PET-MAD-S 1.6 (machine-learned potential) predicts that tetragonal MgLaYO4 (I4mm, tetragonal) (under an applied pressure of 6 GPa) has a volume per atom of 12 Å3/atom.
DFT-PBE gives eta-AuSn4 (Ccce, orthorhombic) (biaxial ε_∥ = -2.4%, (100) plane) a volume per atom of 26 Å3/atom. In experiments on unstrained AuSn4 (Aea2), the volume is 24.84 Å³/atom (diffraction).
GFN1-xTB (tight binding) predicts that B2NP (P-4m2) (Pm order with 67% unlike pairs) has a volume per atom of 9 Å3/atom.
DFT-PBEsol predicts that cubic Ga4SbAs3 (P-43m, cubic) has a volume per atom of 25 Å3/atom.
DFT-PBEsol gives orthorhombic SiGe (Ama2, orthorhombic) (-0.8% uniaxial strain parallel to [100]) a volume per atom of 21 Å3/atom.
DFT-r2SCAN predicts that monoclinic bismuth (C2/m, monoclinic) has a volume per atom of 34 Å3/atom. As measured, Bi (R-3m) has a volume of 35.07 Å³/atom (78 K, diffraction).
rigid-ion Morse (force field) predicts that orthorhombic SnSi2O6 (C222, orthorhombic) has a volume per atom of 17 Å3/atom.
DFT (LDA) predicts that La3Ti2N3O4 (I-4m2) (at 8 GPa) has a volume per atom of 12 Å3/atom.
SevenNet-l3i5 (machine-learned potential) gives thortveitite-type indium germanate (under an applied pressure of 5 GPa) a volume per atom of 13 Å3/atom. As measured, In2Ge2O7 (C2/m) at ambient pressure has a volume of 12.73 Å³/atom (300 K, diffraction).
DFT-PBE gives orthorhombic RuRhPtNi (Pmmm, orthorhombic) a volume per atom of 14 Å3/atom.
Vashishta (force field) predicts that zinc-blende silicon carbide (-0.75% uniaxial strain parallel to [110]) has a volume per atom of 10 Å3/atom. In experiments on unstrained SiC (F-43m), the volume is 10.35 Å³/atom (diffraction).
DFT-r2SCAN gives monoclinic TiSn3S4Se4 (C2/m, monoclinic) (biaxial ε_∥ = +1%, (010) plane) a volume per atom of 25 Å3/atom.
rVV10 gives InScSeTe2 (R3m) a volume per atom of 30 Å3/atom.
MACE-MPA-0 (machine-learned potential) gives tetragonal cesium tetrafluoromanganate(II) (I4/mmm, tetragonal) (under an applied pressure of 2 GPa) a volume per atom of 20 Å3/atom.
DFT (LDA) predicts that orthorhombic Pb2TiSnO6 (Pmm2, orthorhombic) (biaxial ε_∥ = +0.75%, (001) plane) has a volume per atom of 13 Å3/atom.
GFN1-xTB (tight binding) gives trigonal Mo3CrS4Se4 (P3m1, trigonal) (-1.6% uniaxial strain parallel to [11-20]) (remark: doubtful: it relaxed to a cell whose proportions differ from the given one's by over 8%) a volume per atom of 18 Å3/atom.
Stillinger-Weber (force field) predicts that HgZn3S2Se2 (P3m1) has a volume per atom of 23 Å3/atom.
PET-OMAD-S (machine-learned potential) gives Ag2CuIn (P3m1) (at 6 GPa) a volume per atom of 16 Å3/atom.
RPBE gives tetragonal Fe2CoPd (P4/mmm, tetragonal) (-0.8% uniaxial strain parallel to [100]) a volume per atom of 13 Å3/atom.
PET-OMat-S (machine-learned potential) gives cubic palladium (Fm-3m, cubic) (under an applied pressure of 10 GPa) a volume per atom of 15 Å3/atom. Measurements on Pd (Fm-3m) at ambient pressure find a volume of 14.71 Å³/atom (diffraction).
DFT-PBE gives orthorhombic Cs2TaNbO6 (Pmm2, orthorhombic) a volume per atom of 19 Å3/atom.
DFT-PBEsol predicts that orthorhombic Fe9PtSn2 (Cmmm, orthorhombic) has a volume per atom of 13 Å3/atom.
DFT-PBEsol gives hexagonal La4P2O3 (P-6m2, hexagonal) a volume per atom of 21 Å3/atom.
DFT (LDA) gives wurtzite aluminum arsenide (P6_3mc, hexagonal) a volume per atom of 22 Å3/atom. When AlAs (F-43m) is measured, the volume is 22.67 Å³/atom (diffraction).
DFT-r2SCAN predicts that SrPd2AsGe (I4mm) has a volume per atom of 20 Å3/atom.
DFT-PBE predicts that rhombohedral Ca2ZrHfO6 (R3m, rhombohedral) has a volume per atom of 14 Å3/atom.
MACE-MPA-0+D3(BJ) (machine-learned potential) gives spinel Sn3N4 (Fd-3m) a volume per atom of 13 Å3/atom.
PET-MAD-S 1.6 (machine-learned potential) gives trigonal Sn2GeTe3 (P-3m1, trigonal) a volume per atom of 30 Å3/atom.
PET-MAD-S 1.6 (machine-learned potential) gives trigonal Sc2TaNbN4 (P3m1, trigonal) (under an applied pressure of 7.5 GPa) a volume per atom of 11 Å3/atom.
PET-OMAD-S (machine-learned potential) predicts that orthorhombic Ga3AlP4 (Amm2, orthorhombic) (biaxial ε_∥ = +1%, (001) plane) has a volume per atom of 20 Å3/atom.
DFT-PBE gives hexagonal MgCu2VO4 (P-6m2, hexagonal) (biaxial ε_∥ = -1%, (0001) plane) a volume per atom of 12 Å3/atom.
DFT-PBEsol gives hcp titanium a volume per atom of 17 Å3/atom. Measurements on it find a volume of 17.66 Å³/atom (diffraction).